How well do first-principles methods describe C2H6BiN9OS (P-1)?

Volume
- calculated, r2SCAN+rVV10: 11.32 Å³/atom
- measured: 11.77 Å³/atom (298 K, diffraction)
- measured: 11.63 Å³/atom (173 K, diffraction)